Simulation summary

CaGa4 [I4/mmm], lanthanum replacing calcium (LaCa), on 1 of 9 sublattice sites | DFT-HSE06 (remark: doubtful) | energy of substitution -0.97 eV
CaMnRhP2 [I-4m2] | PET-OMat-S (machine-learned potential) | volume per atom 15.6 Å³/atom
Cs2PdH6 [Fm-3m] | DFT-HSE06 | bulk modulus K 12 GPa
Sr2Ag3GaAl4 [P-4m2], zirconium replacing strontium (ZrSr), x_Zr = 25% | DFT-HSE06 | density of states within about 0.4 eV of the Fermi energy 0.355 states/eV per atom
Bi3SbO2S4 [Cm] | WC | enthalpy of formation -0.70 eV per atom
Zn3SSe2 [I-4m2] | DFT-HSE06 | computed bandgap 2.55 eV
ordered Si1.5Sn0.5C [P3m1], boron replacing carbon (BC) (site 2 of 4), on 1 of 12 sublattice sites | optPBE-vdW (remark: doubtful: it includes the strain energy of another functional's geometry) | energy of substitution -1.13 eV
(110)-oriented TaNbMoMn surface [P4mm], t_film = 13.2 Å | DFT-r2SCAN (remark: doubtful: the cells may be in different spin or electronic states, so their differences needn't come from the stated change) | specific surface energy 2.83 J/m2
α-K2ZnBr4 [P21/m], copper replacing zinc (CuZn), x_Cu = 12.5% | PBEsol+D3 | computed max. energy gap near E_F 2.959 eV | computed E_LUMO − E_HOMO 0.092 eV
monoclinic ZrO2 [P21/c] | DFT-HSE06 | volume per atom 11.7 Å³/atom; vs lab value: volume = 11.72 Å³/atom (diffraction)
CaCu2As2 [P4/nmm], (100) surface, 8.2 Å film | DFT-HSE06 | work function φ 4.39 eV
Zr3SSe5 [P31m] | DFT (LDA) | computed minimum direct energy gap 1.090 eV